DFT results

When cubic Tl₃TaS₄ (thallium tantalum sulfide) [I4̄3m, #217] is calculated with AM05, the volume per atom is 28.5 Å3/atom. Experiment gives Tl3TaS4 (I-43m) a volume of 28.20 Å³/atom (diffraction). When La2MgTiO6 [P21/c] is calculated with HSE06+D3, the volume per atom is 11.8 Å3/atom. As measured, La2MgTiO6 (P21/c) has a volume of 12.10 Å³/atom (diffraction). When rock salt LaS is calculated with MS2, the volume per atom is 25.1 Å3/atom. Experimentally, it has a volume of 25.08 Å³/atom (diffraction). We ran revPBE+D3 on tetragonal Mg₃SrSiN₄ [I4₁/a, #88] and found that its volume per atom is 12.3 Å3/atom. In experiments on Mg3SrSiN4 (I41/a), the volume is 12.40 Å³/atom (293 K, diffraction). When orthorhombic HfSrO₃ [Pnma, #62] is calculated with rev-vdW-DF2, the volume per atom is 13.7 Å3/atom. When fluorite-type SrCl₂ [Fm3̄m, #225] is calculated with r2SCAN+D3, the volume per atom is 28.0 Å3/atom. Measurements on it find a volume of 28.23 Å³/atom (diffraction). When Tm2ZnS4 [Pnma] is calculated with BEEF-vdW, the volume per atom is 23.6 Å3/atom. In the lab, Tm2ZnS4 (Pnma) shows a volume of 23.21 Å³/atom (diffraction). When orthorhombic PbCsI₂Br [Pnma, #62] is calculated with r²SCAN, the volume per atom is 46.0 Å3/atom. In experiments on PbCsI2Br (P21/m), the volume is 48.16 Å³/atom (295 K, diffraction). We ran optB88-vdW on orthorhombic BaCO₃ [Pnma, #62] and found that its volume per atom is 15.2 Å3/atom. In experiments on it, the volume is 15.23 Å³/atom (298 K, diffraction). We ran r2SCAN+D3 on spinel Cr₂ZnS₄ (remark: D3 may have made this false) and found that its volume per atom is 17.7 Å3/atom. In experiments on it, the volume is 17.72 Å³/atom (diffraction). When alpha-Ta5Si3 [I4/mcm] is calculated with vdW-DF2, the volume per atom is 16.8 Å3/atom. Measurements on it find a volume of 15.76 Å³/atom (diffraction). We ran r2SCANh on fcc PdH and found that its volume per atom is 8.6 Å3/atom. Measurements on it find a volume of 8.52 Å³/atom (diffraction). We ran vdW-DF2 on β-Na₂S₂ and found that its volume per atom is 23.0 Å3/atom. In experiments on Na2S2 (R-3m), the volume is 26.23 Å³/atom (diffraction). When tetragonal Nb₅Ga₃ intermetallic [I4/mcm, #140] is calculated with revPBE, the volume per atom is 17.2 Å3/atom. When it is measured, the volume is 16.78 Å³/atom (diffraction). When Lu5In3 [P63/mcm] is calculated with PBEsol, the volume per atom is 26.0 Å3/atom. We ran optB86b-vdW on hexagonal CeCo₃B₂ (cerium cobalt boride) [P6/mmm, #191] and found that its volume per atom is 10.9 Å3/atom. In the lab, it shows a volume of 11.23 Å³/atom (diffraction). When marcasite-type OsSb₂ is calculated with HSEsol, the volume per atom is 20.8 Å3/atom. Experiment gives it a volume of 20.95 Å³/atom (diffraction). We ran r2SCAN+rVV10 on orthorhombic LuSi (lutetium silicide) [Cmcm, #63] and found that its volume per atom is 19.6 Å3/atom. When tetragonal Cu₂ZnSnSe₄ (copper zinc tin selenide) [I4̄2m, #121] is calculated with vdW-DF3-opt2, the volume per atom is 23.4 Å3/atom. In experiments on it, the volume is 22.93 Å³/atom (diffraction). We ran PBE0 on BiAgCs₂Br₆ double perovskite and found that its volume per atom is 37.1 Å3/atom. We ran rev-vdW-DF2 on Li2MoO4 [R-3] and found that its volume per atom is 13.6 Å3/atom. As measured, it has a volume of 13.49 Å³/atom (150 K, diffraction). When monoclinic NaB₃O₅ [P2₁/c, #14] is calculated with PBEsol, the volume per atom is 11.2 Å3/atom. Measurements on it find a volume of 11.12 Å³/atom (diffraction). When orthorhombic Ba₄B₁₁O₂₀F [Cmc2₁, #36] is calculated with MS2, the volume per atom is 12.1 Å3/atom. Experimentally, it has a volume of 12.04 Å³/atom (296 K, diffraction). When orthorhombic BaFeF₄ (barium iron fluoride) [Cmc2₁, #36] is calculated with HSE06, the volume per atom is 15.6 Å3/atom. Measurements on BaFeF4 (Cmc21) find a volume of 15.33 Å³/atom (diffraction).